Ta2Ra2O7 (Cmcm) / r²SCANh / calculated band gap E_g 4.29 eV
TiGdNaO4 (Pbcm) / r2SCAN meta-GGA / theoretical density 5.49 g/cm^3 / formation energy ΔE_cp relative to the most competing phases 13 meV per atom / E_coh per atom 6.24 eV atom⁻¹
W3Nb2 (I4/mmm) / r²SCAN+rVV10 / formation energy from the elements -0.05 eV atom⁻¹
chalcopyrite CuInSe2 (I-42d), (110) surface / r2SCAN meta-GGA / E_vac − E_VBM 5.11 eV; vs measured: CuInSe2 (I-42d): ionisation energy = 5.65 eV (single crystal, (011) face, photoelectron spectroscopy)
InCs2Br5 (I4mm) / r²SCAN+rVV10 / maximum acousto-optic figure of merit M_2 for longitudinal waves 66.70 10⁻¹⁵ s³/kg / maximum Brillouin figure of merit n⁷p²/(ρv) 505 10⁻⁹ m² s/kg / orientation-averaged dn/dp 54.78 10⁻³ per GPa / maximum stress-optic constant C 29.28 per TPa
Ti9GeO20(10-1) (C2/m) / r2SCAN meta-GGA / specific surface energy 0.62 J/m2
AgTbOS (P4/nmm) / r2SCAN meta-GGA / formation energy from the elements -2.20 eV atom⁻¹
IrPr6O12(21-31) (R-3) / r2SCAN meta-GGA / specific surface energy 0.88 J/m2
SnTi2O6 (P-31m) / r²SCANh / formation energy from the elements -2.82 eV atom⁻¹
Sn2Sc2O7(010) (P21/c) / r2SCAN meta-GGA / specific surface energy 1.25 J/m2
Hf7Ba2O16 (R-3) / PBE0 / optical permittivity ε_opt 4.09 / frequency of the lowest-lying optic mode at the zone centre 88 1/cm / maximum phonon frequency ω_max at Γ (with NAC) 779 1/cm
L21 GaTiFe2 / r2SCAN meta-GGA / formation energy from the elements -0.19 eV atom⁻¹
iridium oxide (Pa-3) / r2SCAN meta-GGA / theoretical density 12.78 g/cm^3 / formation energy ΔE_cp relative to the most competing phases 82 meV per atom / E_coh per atom 5.14 eV atom⁻¹ / electronic DOS g(E_F) 0.48 per eV per atom; vs measured: IrO2 (P42/mnm): density = 11.7 g/cm³; IrO2 (tetragonal, P42/mnm): cohesive energy = 4.6736 eV per atom (0 K)
Mn2BiSrO6 (I4mm) / r2SCAN meta-GGA / intermediate-to-maximum principal plasma frequency ratio 0.92 / fraction of incident solar radiation absorbed by a flat surface 72 % / visible light transmittance of a film 200 nm thick 11 % / plasmonic figure of merit −ε′/ε″ at 555 nm 0.00 / R(555 nm) 9 % / reflectance contrast between polarisations at 555 nm 4 points
Lu4B3C4 (C2/m) / r2SCAN meta-GGA / formation energy from the elements -0.65 eV atom⁻¹
cavoite (V3CaO7) / HSE06 hybrid DFT (remark: without scattering by spins) / 300 K lattice thermal conductivity (LTC) along a from the Peierls–Boltzmann equation using HSE06 2.13 W/(m·K) / b-axis lattice thermal conductivity at room temperature (HSE06, phonon BTE) 6.60 W/(m·K) / κ_L,c (300 K, BTE, HSE06) 6.18 W/(m·K) / mean phonon thermal conductivity κ_ph at room temperature for isotopically pure material (Boltzmann transport, HSE06) 5.03 W/(m·K) / HSE06 BTE lattice thermal conductivity κ_L in the best-conducting direction at room temperature 6.60 W/(m·K)
Na3Ba2Cu2 (Cmmm) / r2SCAN meta-GGA / electron-phonon resistivity at room temperature along the direction of highest conductivity 39.33 μΩ cm
Al2Ca3Si3O12 (Ia-3d) / HSE06 hybrid DFT / formation energy from the elements -3.15 eV atom⁻¹; vs measured: formation enthalpy = -6632.9 kJ/mol (grossular, 298 K)
cobalt monoboride (Pnma) / r2SCAN meta-GGA / shear modulus G 165 GPa / E 424 GPa
Y4MgCu (F-43m) / r2SCAN meta-GGA / mean atomic volume 27.7 Å^3/atom
Sc5SbTe4(110) (I4/m) / r²SCAN+rVV10 / electron work function 3.23 eV
CdDyKTe3 (Cmcm) / HSE06 hybrid DFT (remark: 4f levels left out) / calculated direct band gap 2.21 eV
antimony trioxide(111) (Fd-3m) / r2SCAN meta-GGA / E_vac − E_VBM 6.34 eV
AlCoFeMn (F-43m) / r2SCAN meta-GGA / formation energy from the elements -0.17 eV atom⁻¹